DFT results

crystal	space group	system	method	ionization potential [eV]	experimental value
thortveitite-type In2Ge2O7	C2/m	(110) surface, 5.3 Å film	DFT-PBE	7.41	-
MgSiO3	C2/m	(100) surface, 20.7 Å film	PBE+D3(BJ)	6.53	-
ZrS2	P21/c	(001) surface, 12.4 Å film	AM05	5.17	ZrS2 (P-3m1): ionisation energy 6.9 eV (single crystal, (001) face, photoemission threshold)
AlAsPTl	#156	(11-20) surface plane, 6.2 Å film	PBE0@PBE	6.10	-